{"formula": "TiRuO3", "sg": "R3c", "xc": "PBE", "cell volume per atom [Å³/atom]": 10}
{"formula": "aluminium nitride", "case": "uniaxial [112̄0] strain of +1%", "xc": "MEAM (force field)", "cell volume per atom [Å³/atom]": 10, "experiment": "unstrained AlN (P63mc): volume = 10.43 Å³/atom (diffraction)"}
{"formula": "InAl3As4", "sg": "Amm2", "case": "-0.5% biaxial strain in the (010) plane", "xc": "r2SCAN", "cell volume per atom [Å³/atom]": 24}
{"formula": "B11 TiCu", "case": "(110) biaxial strain, ε = +0.75%", "xc": "PBEsol", "cell volume per atom [Å³/atom]": 14, "experiment": "unstrained TiCu (P4/nmm): volume = 14.22 Å³/atom (diffraction)"}
{"formula": "PbFe₂O₄", "sg": "No. 40", "xc": "PBE", "remark": "not the ground state", "cell volume per atom [Å³/atom]": 16}
{"formula": "NaSbTe2", "sg": "R-3m", "xc": "PET-OMat-S (machine-learned potential)", "cell volume per atom [Å³/atom]": 32}
{"formula": "W₂SSe₃", "sg": "No. 25", "xc": "rev-vdW-DF2", "cell volume per atom [Å³/atom]": 20}
{"formula": "ReO3-type tungstia", "case": "uniaxial [001] strain of -0.8%", "xc": "SevenNet-l3i5 (machine-learned potential)", "cell volume per atom [Å³/atom]": 14, "experiment": "unstrained WO3 (P21/c): volume = 13.24 Å³/atom (diffraction)"}
{"formula": "Si₂GeN₄", "sg": "No. 11", "case": "uniaxial [100] strain of +2%", "xc": "GFN1-xTB (tight binding)", "cell volume per atom [Å³/atom]": 12}
{"formula": "TaMnIrAl", "sg": "No. 216", "xc": "RPBE", "cell volume per atom [Å³/atom]": 15}
{"formula": "CuSnO2", "sg": "P4/nmm", "xc": "LDA", "cell volume per atom [Å³/atom]": 14}
{"formula": "Mo₅B₂Si", "sg": "No. 140", "case": "P = 20 GPa", "xc": "r2SCAN", "cell volume per atom [Å³/atom]": 12, "experiment": "Mo5B2Si (I4/mcm) at ambient pressure: volume = 12.46 Å³/atom (diffraction)"}